* triclinic C₁₀H₆Br₂AgI₄N₂ in P1̄, triclinic, at 2 gigapascals: MVS (remark: doubtful: the average over energy may be far from the value at the Fermi level itself, and can even change the other way) density of electronic states g(E) within roughly 0.4 eV on either side of the Fermi level 0.115 states/eV per atom
* monoclinic Mo₂La₂C₃ in C2/m, monoclinic, +1.5% biaxial strain parallel to (100): SevenNet-0 (machine-learned potential) strain energy 2.510 meV atom⁻¹, average in-plane normal stress (+ tensile, − compressive) 1.511 GPa
* rhombohedral FeLa₂LiO₆ in R3̄, rhombohedral: r²SCAN+rVV10 (remark: not the ground state; doubtful) harmonic average of the effective mass of holes over crystal directions 1.499 mₑ
* trigonal Zn₂ScCaGe₂ in P3̄m1, trigonal, in the unit cell of CaScCu₂Ge₂: r²SCAN-L density of electronic states g(E) within roughly 0.2 eV on either side of the Fermi level 0.356 states/eV per atom
* trigonal BiSF in P3m1, trigonal: rev-vdW-DF2 formation energy per atom -1.34 eV/atom
* orthorhombic yttrium tantalate in Cmc2₁, orthorhombic: r2SCAN computed smallest valence-to-conduction band gap at the same k-point 4.303 eV [experiment: YTaO4 (C2/c): optical gap = 5.0 eV (single crystal, absorption edge from Tauc plots of polarized transmittance)]
* monoclinic gadolinium niobate in C2/c, monoclinic, [010] axis strained uniaxially by +1%: r2SCAN (remark: doubtful) effective mass of electrons 1.24 mₑ
* tetragonal InPt₆Sb in P4/mmm, tetragonal: SCAN+rVV10 computed E_g 0.00 eV